Simulation summary

SiC$_3$ (space group R3m) / HSE06@PBE / theoretical band gap: 2.4 eV
BaSrCd2 (space group Fm-3m) / PBE / theoretical band gap: 0.0 eV
(100)-oriented tetragonal Ni$_2$BaAs$_2$ surface (space group I4/mmm), film 8.2 angstroms in thickness / PBEsol / theoretical band gap: 0.0 eV [measured: bulk Ni2BaAs2 (I4/mmm): band gap = 0 eV (metallic, no gap)]
zinc-blende HfC (space group F-43m) / LDA / theoretical band gap: 0.2 eV
InAlGaScO$_6$ (space group R3) / GW (G₀W₀@PBE) / theoretical band gap: 5.1 eV
PtHfS$_4$ (space group P2/m), 2D form, layer number N = 1 / HSE06@PBE (remark: doubtful: the cell's symmetry or starting geometry may have kept it from a lower structure) / theoretical band gap: 1.6 eV
(001)-oriented HgAg$_2$Sr surface (space group Cmcm), film 7.5 angstroms in thickness / r2SCAN / theoretical band gap: 0.0 eV
(001)-oriented alpha-cristobalite SiO$_2$ surface, film 7.0 angstroms in thickness / HSE06@PBE / theoretical band gap: 5.5 eV [measured: bulk SiO2 (phase not stated): band gap = 9.0 eV (300 K)]
Sn$_3$Si$_5$ (space group P1) / PBE (remark: doubtful: the gap is so narrow that the bands may be crossed or inverted) / theoretical band gap: 0.1 eV
Sb$_4$S$_3$Se$_3$ (space group Pmc2$_1$) / PBE+D3(BJ) / theoretical band gap: 0.9 eV [measured: Sb4S3Se3 (alloy, Pnma): band gap = 1.33 eV (nanostructure, optical absorption)]
(010)-oriented PdTeSe surface (space group P2$_1$/c), film 12.8 angstroms in thickness / r2SCAN / theoretical band gap: 0.0 eV
(110)-oriented RbCsFCl surface (space group P4mm), film 9.5 angstroms in thickness / r2SCAN / theoretical band gap: 5.2 eV